First-principles data

Crystal, Space group, System, Theory, Remark, Result, measured
chalcopyrite GaCuSe2, I-42d, "substitutional zinc impurity at the gallium site (Zn_Ga), substitution level 1/8", DFT (PBE), doubtful: it includes the strain energy of another functional's geometry, ΔE_sub 0.5 eV, -
sodium bismuth selenide (NaBiSe2), R3m, "(11-20) facet, d_slab = 4.9 Å", DFT (PBEsol), -, CBM depth below vacuum 4.0 eV, -
rock-salt PbTe, Fm-3m, "(110) surface, 18.6 Å film", DFT (PBE), -, CBM depth below vacuum 4.0 eV, "PbTe (cubic, Fm-3m): electron affinity 4.6 eV (298 K)"
cristobalite-type BAsO4, I-4, "(100) surface, 9.0 Å film", PBE+D3, -, surface energy γ 1.5 J/m^2, -
nickel boride (Ni2B), I4/mcm, "substitutional oxygen impurity at the boron site (O_B), substitution level 1/8", DFT (PBE), doubtful: it includes the strain energy of another functional's geometry, ΔE_sub 1.6 eV, -
Si5C2Ge3, Cm, "substitutional phosphorus impurity at the carbon site (P_C) (site 1 of 2), substitution level 1/6", DFT (PBEsol), -, electronic density of states near the Fermi level (within about 0.4 eV) 0.186 states/eV per atom, -
ScBaO2I (100), Cmcm, d_slab = 9.1 Å, revPBE, -, ionization energy 3.7 eV, -
BAlN2, -, "thin (11-20)-oriented layer, with a thickness of about 9 Å, orientation given in the ordered crystal's own axes", DFT (PBEsol), -, ionization energy 5.2 eV, -
GaAlO3, R-3, "(0001) surface, 13.4 Å film", DFT (PBE), -, CBM depth below vacuum 3.0 eV, -
SnSiO4 (100), I-4, d_slab = 8.0 Å, DFT-LDA, -, calculated band-gap energy 2.8 eV, -
tetragonal BaFe2As2, I4/mmm, "(100) surface, 5.9 Å film", r2SCAN+rVV10, doubtful, work function Φ 3.3 eV, "BaFe2As2 (122-type iron arsenide, I4/mmm): work function 1.8 eV ((001) face, photoemission spectroscopy)"
Co8IrAg2Cu, Pm, -, SevenNet-l3i5 (machine-learned potential), -, bulk modulus B 176 GPa, -
magnesium carbide (MgC2), I4/mmm, "(001) facet, d_slab = 8.4 Å", DFT (PBE), -, CBM depth below vacuum 4.1 eV, -
CoZn, P-6m2, "(11-20) surface, 7.7 Å film", DFT (PBEsol), -, total magnetic moment per atom 0.7 μB per atom, -
lanthanum lutetium oxide (La3LuO6), Cm, "(010) facet, d_slab = 3.8 Å", DFT (r2SCAN), -, surface energy γ 0.9 J/m^2, -
Al2NP (11-20), P3m1, d_slab = 7.0 Å, DFT-LDA, -, CBM depth below vacuum 3.8 eV, -
Te5Se (100), C2, d_slab = 11.8 Å, DFT (PBEsol), -, CBM depth below vacuum 4.5 eV, -
InB3Sb4, Pmm2, -, DFT (PBE), -, average volume per atom 22 Å³ per atom, -
ZnTe, F-43m, "(110) surface, 4.4 Å film", DFT (PBEsol), doubtful: it includes the strain energy of another functional's geometry, surface energy γ 0.4 J/m^2, "surface energy 0.56 J/m² ((110) face, fracture energy, fracture experiments)"
indium gallium aluminum oxide (InGa2AlO6), R3, -, DFT (PBE), -, lattice parameter a 5.144 Å; unit-cell edge length c 13.65 Å, -
CsO3Cl, R3m, -, DFT (PBE), doubtful, unit-cell edge length c 8.883 Å, "a = 6.424, c = 8.254 Å"
NaK3TeSO8, P3m1, -, DFT (r2SCAN), doubtful: it includes the strain energy of another functional's geometry, E_f -1.8 eV/atom, -
Al3BN4, -, sheet, PBE+D3(BJ), doubtful: it includes the strain energy of another functional's geometry, enthalpy of mixing from the two-dimensional end members BN and AlN of the same structure type 196.7 meV per atom, -
Pb2SSe, P4mm, "(110) surface, 15.3 Å film", hybrid DFT (HSE06), -, CBM depth below vacuum 3.5 eV, -
Al2Ga2Sb3As, Pm, -, DFT (PBE), -, average volume per atom 28 Å³ per atom, -
CsB3H3, Fm-3m, -, DFT (PBEsol), -, "mean clamped-ion dielectric constant 2.878; n_avg (long-wavelength limit, mean over directions) 1.697; extraordinary minus ordinary refractive index 0.000", -
indium gallium nitride (In3GaN4), Cm, -, DFT (PBEsol), -, E_f -0.1 eV/atom, -
intermetallic CoPt3Ni2 (110), P4/mmm, d_slab = 7.5 Å, DFT-LDA, -, work function Φ 5.4 eV, -
Bi2Br3I3, Cm, -, PBE+D3(BJ), -, lattice parameter a 7.313 Å; lattice parameter b 12.73 Å; unit-cell edge length c 6.771 Å; theoretical density 5.473 g/cm3; average nearest-neighbor distance 2.961 Å; cell angle beta (conventional cell) 91.93 deg, -
VSiC2, P3m1, "substitutional aluminum impurity at the silicon site (Al_Si), substitution level 1/9", DFT-LDA, doubtful, cell spin magnetic moment 3.987 Bohr magnetons, -
barium titanium niobium oxide (Ba2TiNbO6), P4/mmm, "substitutional strontium impurity at the barium site (Sr_Ba), substitution level 1/6", DFT (PBE), -, lattice parameter a 4.068 Å; unit-cell edge length c 8.137 Å; average distance from the dopant site to its 12 nearest neighbors 2.854 Å; change in average atomic volume -0.898 %, -
Ag2AlInW4O16, P2, -, PET-MAD-S 1.6+D3(BJ) (machine-learned potential), -, average volume per atom 12 Å³ per atom, -